First-principles data

Compound  Space group  System  Functional  Remark  Result  experimental value
IrPdSi2(010) surface  Pmc2_1  d_slab = 6.1 Å  r2SCAN+SOC  -  calculated band gap 0.00 eV  -
CuGaZr  F-43m  -  PET-OMAD-S (machine-learned potential)  -  formation energy -0.41 eV/atom  -
InNZr4  P2/m  -  DFT-r2SCAN  doubtful: the average over energy may be far from the value at the Fermi level itself, and can even change the other way  density of states within about 0.4 eV of the Fermi level 0.669 states/eV per atom  -
CoMnRhZn  F-43m  -  DFT-r2SCAN  -  density of states within about 0.4 eV of the Fermi level 0.883 states/eV per atom; spin polarisation near the Fermi level -31.31 %; largest spin moment on one atom 3.646 μB  -
Mo2S5Se5W3  Cm  -  r2SCAN+D3(BJ)  -  formation energy -0.85 eV/atom  -
CoPd2Sc4Zn  R-3m  -  DFT-r2SCAN  -  formation energy -0.61 eV/atom  -
At2Sn  -  In_Sn in a sheet, substitution level 1/12  SOGGA  -  ionization potential 4.83 eV  -
BHO4Zn2  P2_1  V_O⁰ (site 4 of 4), periodic cell with 32 atoms  DFT (LDA)  -  calculated widest gap near the Fermi level 2.991 eV; calculated gap between filled and empty levels 2.991 eV  undoped BHO4Zn2 (P21): band gap 5.33 eV (powder, 295 K, diffuse reflectance)
Ag5AuTe8  I-4  V_Ag⁰ (next to 4 Te), 28-atom supercell, referenced to the pure elements  DFT-PBEsol  -  formation energy 0.23 eV  -
BaAl2Sn2  P4/nmm  (100) surface, 5.1 Å film  DFT-r2SCAN  -  mean distance to the nearest neighbour 2.967 Å; distance between the film's outermost nuclei 2.921 Å; shortest distance between two atoms 2.751 Å  -
AlAsB2P2  C2  -  vdW-DF3-opt1  doubtful: it includes the strain energy of another functional's geometry  formation energy -0.21 eV/atom  -
Mg3Pt12Bi  P4/mmm  neutral Pt vacancy (site 1 of 5), 32-atom cell  mBEEF  -  density of states within about 0.4 eV of the Fermi level 0.672 states/eV per atom  -